trigonal Sn₂GeSeTe₂ in P3̄m1, No. 164 by PET-OMAD-S (machine-learned potential) -> incompressibility 47 GPa
cubic YTiFe₄ in F4̄3m, No. 216 by PET-OMat-S (machine-learned potential) -> incompressibility 94 GPa
YGaO3 in R32 by DFT (r2SCAN) -> incompressibility 180 GPa
β-cobalt monoaluminide, fixed CoFe cell by DFT-PBEsol -> incompressibility 218 GPa; vs measured: unstrained CoAl (CsCl type, Pm-3m): bulk modulus = 162 GPa
hexagonal CsLiS in P6₃/mmc, No. 194 by DFT-PBE -> incompressibility 24 GPa
trigonal Zr₂SiN₃ in P3̄m1, No. 164 by DFT-PBEsol -> incompressibility 243 GPa
trigonal Hg₂ZnS₃ in P3m1, No. 156 by DFT-PBE (remark: doubtful: the k-mesh, or the interpolation on it, may be too coarse) -> incompressibility 54 GPa
cubic Sr₂PbGeO₆ in Fm3̄m, No. 225 by SevenNet-l3i5 (machine-learned potential) -> incompressibility 128 GPa
CoFe2Ni in Pmm2 by MACE-MPA-0 (machine-learned potential) -> incompressibility 162 GPa
trigonal TaNbSi in P3m1, No. 156 by PET-OMAD-S (machine-learned potential) -> incompressibility 167 GPa
tetragonal BaVBi₂ in I4/mmm, No. 139 by SevenNet-l3i5 (machine-learned potential) -> incompressibility 36 GPa
cubic Cd₄SnSiO₈ in F4̄3m, No. 216 by MACE-MPA-0 (machine-learned potential) -> incompressibility 124 GPa
hexagonal SiGe in P6̄m2, No. 187 by PET-OMAD-S (machine-learned potential) -> incompressibility 75 GPa
Fe3ZnC in Pm-3m by PET-OMat-S (machine-learned potential) -> incompressibility 172 GPa
Ba2AlTaO6 in P4/mmm by PET-OMat-S (machine-learned potential) -> incompressibility 153 GPa
fluorite-type PtAl2 in Fm-3m by PET-MAD-S 1.6 (machine-learned potential) -> incompressibility 126 GPa
monoclinic Ba₄GaTaO₈ in C2/m, No. 12 by MACE-MPA-0 (machine-learned potential) -> incompressibility 97 GPa
CuZnO2 in P3m1 by MACE-MPA-0 (machine-learned potential) -> incompressibility 126 GPa
face-centered cubic palladium by revTPSS -> incompressibility 207 GPa; vs measured: bulk modulus = 195 GPa (fcc, 0 K)
hexagonal Mn₃Co₂Al₃ in P6̄m2, No. 187 by SevenNet-0 (machine-learned potential) -> incompressibility 104 GPa
orthorhombic Hf₂CoNi₃Si₄ in C222, No. 21 by MACE-MPA-0 (machine-learned potential) -> incompressibility 167 GPa
B2 AgMg, fixed AgCd cell by DFT-PBEsol -> incompressibility 65 GPa; vs measured: unstrained AgMg (Pm-3m): bulk modulus = 66 GPa
cubic lead titanium oxide in Pm3̄m, No. 221 by DFT-PBEsol -> incompressibility 193 GPa; vs measured: PbTiO3 (tetragonal perovskite, P4mm): bulk modulus = 88 GPa (single crystal, Brillouin light scattering)
TaN in P63mc by DFT (r2SCAN) -> incompressibility 264 GPa; vs measured: TaN (phase not stated): bulk modulus = 288 GPa
rhombohedral LuInGa₂O₆ in R3, No. 146 by MACE-MPA-0 (machine-learned potential) -> incompressibility 172 GPa
orthorhombic FeCoNi₂ in Pmm2, No. 25 by MACE-MPA-0 (machine-learned potential) -> incompressibility 194 GPa
L12 TiNi₃ by DFT-PBEsol -> incompressibility 218 GPa
tetragonal CdHg₄Te₅ in I4̄m2, No. 119 by PET-OMat-S+D3(BJ) (machine-learned potential) -> incompressibility 41 GPa
cubic thallous iodide in Fm3̄m, No. 225 by rev-vdW-DF2 -> incompressibility 17 GPa; vs measured: TlI (Cmcm): bulk modulus = 17.1 GPa
monoclinic platinum diarsenide in C2/c, No. 15 by DFT-PBE -> incompressibility 88 GPa; vs measured: PtAs2 (cubic pyrite, Pa-3): bulk modulus = 224 GPa (powder, synchrotron X-ray diffraction in diamond anvil cell)
Zr2SiAs in Pmn21 by PET-MAD-S 1.6 (machine-learned potential) -> incompressibility 112 GPa
MgZn2S2Se in Imm2 by PET-MAD-S 1.6 (machine-learned potential) -> incompressibility 65 GPa